Simulation summary

| Formula | Symmetry | System | Method | Remark | Highest-frequency Γ mode without LO–TO splitting [cm-1] | experiment |
|---|---|---|---|---|---|---|
| V3Mo2N5 | R-3m | - | PET-OMat-S (machine-learned potential) | without LO-TO splitting | 584 | - |
| delta-titanium mononitride | - | - | DFT (PBEsol) | without LO-TO splitting | 534 | - |
| LiH (lithium hydride) | Fm-3m | - | DFT (PBEsol) | without LO-TO splitting | 629 | highest zone-centre phonon 592 cm⁻¹ (zone-centre TO phonon) |
| Fe5Ni | Cmmm | - | EAM (force field) | without LO-TO splitting | 383 | - |
| HgAs2O6 | P-31m | (0001) plane strained biaxially by +2.25% | DFT (PBEsol) | without LO-TO splitting | 688 | - |
| B2 PtAl | Pm-3m | (001) plane strained biaxially by -1.5% | MEAM (force field) | without LO-TO splitting | 356 | - |
| PtNiSn2 | P-3m1 | - | PET-OMat-S (machine-learned potential) | without LO-TO splitting | 226 | - |
| Pb2HfTiO6 | P4mm | - | MACE-MPA-0 (machine-learned potential) | without LO-TO splitting | 720 | - |
| NbTaB2 | P4/mmm | - | PET-MAD-S 1.6 (machine-learned potential) | without LO-TO splitting | 626 | - |
| Cd6ZnS7 | I-4m2 | - | PET-OMat-S+D3(BJ) (machine-learned potential) | without LO-TO splitting | 297 | - |
| NaAuSe | P4/nmm | - | DFT (PBEsol) | without LO-TO splitting | 171 | - |
| tetradymite-type Sb2SeTe2 | - | +2.25% [11-20] uniaxial strain | PBE+D3(BJ) | without LO-TO splitting | 176 | unstrained Sb2SeTe2 (rhombohedral tetradymite-type, R-3m): highest zone-centre phonon 168 cm⁻¹ (300 K, polarised micro-Raman) |
| ZrSnS4 | - | sheet, +2.4% uniaxial strain in its plane, at right angles to a shortest lattice vector | DFT (PBEsol) | without LO-TO splitting | 341 | - |
| CdZn4S5 | R3m | - | SevenNet-l3i5+D3(BJ) (machine-learned potential) | without LO-TO splitting | 338 | - |
| GeSi3 | P3m1 | (10-10) plane strained biaxially by +1% | DFT (LDA) | without LO-TO splitting | 489 | Si0.75Ge0.25 (diamond-type random alloy, Fd-3m): highest zone-centre phonon 502 cm⁻¹ (film, 300 K, Raman scattering) |
| 2H-aluminium phosphide | - | under 1 GPa | PBE+D3 | without LO-TO splitting | 441 | - |
| Li4MoCo3P4 | Amm2 | - | MACE-MPA-0 (machine-learned potential) | without LO-TO splitting | 405 | - |
| cubic perovskite magnesium metastannate | - | - | DFT (PBEsol) | without LO-TO splitting | 783 | - |
| zinc-blende cadmium(II) telluride | - | - | PET-MAD-S 1.6 (machine-learned potential) | without LO-TO splitting | 131 | highest zone-centre phonon 141 cm⁻¹ (Raman scattering) |
| MgZnO2 | R-3m | +2.4% biaxial strain in the (0001) plane | MACE-MPA-0 (machine-learned potential) | without LO-TO splitting | 492 | - |
| KO3Br | R3m | - | DFT (PBEsol) | without LO-TO splitting | 770 | - |
| zinc-blende gallium bismide | F-43m | - | DFT (PBEsol) | without LO-TO splitting | 182 | - |
| CaSrSn2O6 | P4/mmm | under 8 GPa | DFT (PBEsol) | without LO-TO splitting | 871 | - |
| SnSi5 | P3m1 | (0001) plane strained biaxially by -1% | PET-MAD-S 1.6 (machine-learned potential) | without LO-TO splitting | 497 | - |